Compound & experiment & Theory & Atomic volume [Å3/atom] \\
\hline
tetragonal Ru$_{2}$Ge$_{3}$ & volume = 14.76 Å³/atom (diffraction) & RPBE & 15.9 \\